DFT results

| crystal | symmetry | case | theory | remark | result | experiment |
|---|---|---|---|---|---|---|
| intermetallic Ca2Ir2Ni(1 0 0) slab | Immm | 6.5 Å film | GGA-PBEsol | - | surface energy 1.6 J/m² | - |
| TaWS2Se2 | Cm | sheet, 2 layers | rVV10 | - | density of states within about 0.2 eV of the Fermi level 0.524 states/eV per atom | - |
| Na4InBr5 (sodium indium bromide) | I4/m | - | HSE | - | mean electron mass 0.43 electron masses | - |
| Bi4GeTe7 | P-3m1 | Pt-for-Bi substitution (site 2 of 2), 1 in 12 | DD-RSH-CAM | - | computed widest gap near the Fermi level 0.243 eV; computed gap between filled and empty levels 0.000 eV; net spin moment of the cell 1 μB; largest spin moment on one atom 0.304 μB | undoped Bi4GeTe7 (layered, alternating Bi2Te3 quintuple and GeBi2Te4 septuple layers, PbBi4Te7 type, P-3m1): band gap = 0.17 eV (single crystal, 23 K, ARPES) |
| Hf3S5Se5Sn2 | P3m1 | neutral missing Se atom (site 3 of 5), 45-atom cell, from the pure elements | rVV10 | - | defect formation energy 3.4 eV | - |
| intermetallic Sc6Ag5Cu | Immm | neutral missing Sc atom (next to 6 Ag, 2 Cu and 6 Sc), 24-atom cell, from the pure elements | MACE-MPA-0 (machine-learned potential) | - | defect formation energy 1.5 eV | - |
| Ta2WMoC4 | P3m1 | (11-20) surface, 7.4 Å film | r2SCAN+SOC | - | density of states within about 0.2 eV of the Fermi level 0.501 states/eV per atom | - |
| intermetallic Rh4Al | I4/m | - | r²SCAN | - | energy of formation -0.4 eV per atom | - |
| intermetallic Fe9Mo3Co2 | Amm2 | - | GGA-PBEsol | - | energy of formation 0.1 eV per atom | - |
| CsRb3Na2As2 (cesium rubidium sodium arsenide) | P3m1 | - | WC | doubtful: it includes the strain energy of another functional's geometry | energy of formation -0.3 eV per atom | - |
| cubic rhenium(VI) oxide | Pm-3m | - | r²SCAN | - | volume 13 Å³ per atom | volume = 13.02 Å³/atom (diffraction) |
| Sn4S5 (tin sulfide) | I4/m | - | GGA-PBEsol | without LO-TO splitting | top optical phonon 200 cm⁻¹ | - |
| NaNiO6I | P312 | (11-20) surface, 9.9 Å film | GGA-PBEsol | - | net moment 0.1 μB per atom | - |
| Nb2NiAl3 | P63/mmc | neutral Al vacancy, 36-atom cell, from the pure elements | GGA-PBEsol | - | defect formation energy 3.1 eV | - |
| intermetallic Mn4FePtNi4 | - | (110) surface slab, about 9 Å thick (on the ordered crystal's own axes), with Cr for the outermost Mn | GGA-PBEsol | - | work function 4.2 eV | - |
| OsSbTe | P2_1/c | Ir-for-Os substitution, 1 in 16 | HSE | - | computed widest gap near the Fermi level 0.838 eV; computed gap between filled and empty levels 0.000 eV | - |